## C36 MgNi2 (space group P63/mmc)
r2SCAN results
cell volume per atom: 13 Å^3/atom
measured: volume = 13.29 Å³/atom (diffraction)

## Rb4OBr2 (space group I4/mmm)
G0W0 with the Bethe-Salpeter equation (from r2SCAN) results
calculated optical band gap (G0W0-BSE): 1.87 eV
lowest direct excitonic transition energy from G₀W₀ and the Bethe–Salpeter equation: 1.87 eV
calculated exciton binding energy included in the optical gap: 0.60 eV

## hexagonal CuScGe (space group #189)
PBE results
formation energy from the elements: -0.7 eV atom⁻¹

## rhombohedral MoLi3O3F3 (space group #146)
r2SCAN results
shear modulus μ: 38 GPa
modulus of elasticity: 95 GPa

## tetragonal HgAg2SiS4 (space group #121)
r2SCAN results
formation energy from the elements: -0.4 eV atom⁻¹

## tetragonal Au3Ca5 (space group #140)
r2SCAN results
cell volume per atom: 28 Å^3/atom
measured: volume = 27.83 Å³/atom (diffraction)

## Ti3O (space group Immm)
r2SCAN results
formation energy from the elements: -1.4 eV atom⁻¹

## monoclinic Mo2Cu3Cl9 (space group #8)
r2SCAN results
theoretical density: 3.78 g/cc
decomposition energy ΔE_d (compound minus competing phases): 40 meV atom⁻¹
E_coh: 3.39 eV atom⁻¹

## cubic InScRb2Br6 (space group #225)
r2SCAN+rVV10 results
magnetization M: 0.0 Bohr magnetons per atom

## rhombohedral U2NaO6 (space group #146)
r2SCAN+U results
formation energy from the elements: -3.1 eV atom⁻¹

## CsKBe2O3 (space group C2/m)
r2SCAN+rVV10 results
cell volume per atom: 16 Å^3/atom

## monoclinic MgNa2Si5O12 (space group #5)
r2SCAN results
formation energy from the elements: -2.9 eV atom⁻¹

## rhombohedral plutonium monosulphide (space group #166)
r2SCAN results
magnetization M: 0.0 Bohr magnetons per atom

## rhombohedral TiSnB2O6 (space group #148)
HSE06 results
calculated E_gap: 3.2 eV

## Sr2MnRuO6 (space group P4/mcc)
r2SCAN+U results
cell volume per atom: 12 Å^3/atom

## orthorhombic Mn3Cu3O8 (space group #44)
r2SCAN+U results
formation energy from the elements: -1.4 eV atom⁻¹

## tetragonal MnNiTe (space group #129)
r2SCAN results
highest magnetic moment on any atom: 4.08 Bohr magnetons
saturation magnetisation μ_0M_s: 0.00 T
E(lowest non-FM order) − E(FM): -44 meV per magnetic atom

## tetragonal Mg2BaF6 (space group #123)
r2SCAN results
theoretical density: 3.84 g/cc
decomposition energy ΔE_d (compound minus competing phases): 44 meV atom⁻¹
E_coh: 5.11 eV atom⁻¹

## rhombohedral Fe2Y3S8 (space group #166)
r2SCAN results
remark: the magnetic order is undecided
highest magnetic moment on any atom: 3.58 Bohr magnetons
saturation magnetisation μ_0M_s: 0.34 T
unsigned degree of spin polarisation at E_F: 98 %
E(lowest non-FM order) − E(FM): 0.0 meV per magnetic atom

## tetragonal MnThSi (space group #129)
r2SCAN results
μ_0M (r2SCAN): 0.00 T

## orthorhombic Cu2LiNaS2 (space group #26)
HSE06 results
calculated E_gap: 2.2 eV

## rhombohedral ZnPbF6 (space group #148)
r2SCAN results
theoretical density: 5.81 g/cc
decomposition energy ΔE_d (compound minus competing phases): -32 meV atom⁻¹
E_coh: 3.49 eV atom⁻¹

## cubic Zn3RbAs3 (space group #223), element: Rb
PBEsol, harmonic results
lowest Γ-point optical phonon frequency (PBEsol, negative if imaginary): 47 cm⁻¹
highest Γ-point phonon frequency without LO-TO splitting (PBEsol): 268 cm⁻¹
PBEsol frequency of the softest cell-doubling mode (negative values denote imaginary modes): -28 cm⁻¹
most negative phonon frequency (PBEsol, 0 if no imaginary modes): -28 cm⁻¹
maximum phonon frequency (PBEsol): 268 cm⁻¹

## tetragonal zircon bismuth vanadium tetraoxide (space group #141)
r2SCAN results
theoretical density: 6.26 g/cc
decomposition energy ΔE_d (compound minus competing phases): -64 meV atom⁻¹
E_coh: 5.17 eV atom⁻¹
measured: density = 6.25 g/cm³ (dreyerite, X-ray)

## GeO2 (space group Cmcm)
HSE06 results
cell volume per atom: 11 Å^3/atom
measured: GeO2 (P42/mnm): volume = 9.21 Å³/atom (diffraction)

## CaB2O4 (space group C2/c)
r2SCAN results
incompressibility: 85 GPa

## RbCrS2 (space group R-3m)
r2SCAN results
theoretical density: 3.87 g/cc
decomposition energy ΔE_d (compound minus competing phases): -23 meV atom⁻¹
E_coh: 3.75 eV atom⁻¹

## Li4BO2I3 (space group P21)
PBE results
cell volume per atom: 27 Å^3/atom

## monoclinic ThClF3 (space group #12)
DD-r2SCANH with spin-orbit coupling results
calculated E_gap: 9.2 eV

## monoclinic TiSrBaO4 (space group #12)
r2SCAN results
formation energy from the elements: -3.3 eV atom⁻¹
measured: TiSrBaO4 (phase not stated): formation enthalpy = -3.37 eV/atom

## cubic boron orthophosphate (space group #220)
r2SCAN results
formation energy from the elements: -2.4 eV atom⁻¹

## monoclinic LiPOF4 (space group #15)
HSE06 results
formation energy from the elements: -2.7 eV atom⁻¹